Calculated properties

With EAM (force field), we obtain for Ti$_2$WAl$_2$ in C2/m (at 5 GPa) (remark: doubtful: it relaxed to a cell whose proportions differ from the given one's by over 8%) a cell volume per atom of 17 A^3/atom.

Calculations on Ti$_2$Co$_3$Mg$_2$ in R3m with SevenNet-l3i5 (machine-learned potential) yield a cell volume per atom of 14 A^3/atom.

Calculations on ScAgHfS$_4$ in Imma with HSE06 yield a cell volume per atom of 22 A^3/atom.

With PET-OMat-S (machine-learned potential), we obtain for ZrNb$_3$Os in R3m a cell volume per atom of 18 A^3/atom.

Calculations on Zr$_5$TaSi$_4$ in P4/m with PBEsol yield a cell volume per atom of 18 A^3/atom.

Calculations on Ga$_5$NPAs$_3$ in P1 (P1-type order, 40% pairs of dissimilar atoms) with PET-OMat-S (machine-learned potential) yield a cell volume per atom of 20 A^3/atom.

With r2SCAN, we obtain for NaInSbH in P6$_3$mc a cell volume per atom of 25 A^3/atom.

With r²SCAN+rVV10, we obtain for MnGa$_4$ in Im$\bar{3}$m (remark: not the ground state) a cell volume per atom of 17 A^3/atom.

Calculations on C$_4$H$_{10}$N$_2$O$_2$ in Pnma (biaxially strained by +1.6% in the (100) plane) with r²SCAN+D4 yield a cell volume per atom of 10 A^3/atom. In experiments on unstrained C4H10N2O2 (Pnma), the volume is 10.03 Å³/atom (293 K, diffraction).

Calculations on Pt$_3$In$_2$ in P6$_3$/mmc (-2% uniaxial strain parallel to [1$\bar{1}$00]) with r2SCAN yield a cell volume per atom of 19 A^3/atom.

With MACE-MPA-0+D3(BJ) (machine-learned potential), we obtain for IrSbTe in P213 (-1% biaxial strain in the (111) plane) a cell volume per atom of 22 A^3/atom.

With PBEsol, we obtain for Nb$_3$W$_3$Ga$_2$ in R32 (biaxially strained by +0.5% in the (11$\bar{2}$0) plane) a cell volume per atom of 16 A^3/atom.

With vdW-DF3-opt2, we obtain for TlCaSbBr6 in P312 a cell volume per atom of 36 A^3/atom.

Calculations on CS$_2$ in Pa$\bar{3}$ (biaxially strained by -0.8% in the (001) plane) with r²SCAN+D3(BJ) yield a cell volume per atom of 26 A^3/atom.

Calculations on Pb2La2ZnW2O12 in R-3 with PBEsol yield a cell volume per atom of 13 A^3/atom.

With rVV10, we obtain for C$_4$H$_3$N$_3$ in Pc (at 6 GPa) a cell volume per atom of 8 A^3/atom. As measured, C4H3N3 (Pc) at ambient pressure has a volume of 10.74 Å³/atom (158 K, diffraction).

With r²SCAN+D3(BJ), we obtain for monoclinic C4H12AgN2O6 in C2/c a cell volume per atom of 8 A^3/atom.

Calculations on Y$_2$WMoSi$_2$C in Cm (-1% uniaxial strain parallel to [001]) with r2SCAN yield a cell volume per atom of 18 A^3/atom.

With r2SCAN, we obtain for Li$_7$Ni$_2$ in P$\bar{3}$1m a cell volume per atom of 14 A^3/atom.

With r2SCAN, we obtain for Zr$_2$PdMn$_3$Al$_2$ in P3m1 (biaxially strained by +1.6% in the (10$\bar{1}$0) plane) (remark: doubtful) a cell volume per atom of 18 A^3/atom.

With r2SCAN, we obtain for Au$_2$InO$_4$ in I4$_1$/a a cell volume per atom of 12 A^3/atom.

With HSE06, we obtain for Hf3WCo2Ge3 in Amm2 a cell volume per atom of 16 A^3/atom.

Calculations on NiSi$_2$P$_3$ in Cm (Cm atomic arrangement) with AM05 yield a cell volume per atom of 17 A^3/atom.

With PET-OMat-S (machine-learned potential), we obtain for TiV$_2$CrC$_4$ in R3m (biaxially strained by +0.75% in the (0001) plane) a cell volume per atom of 9 A^3/atom.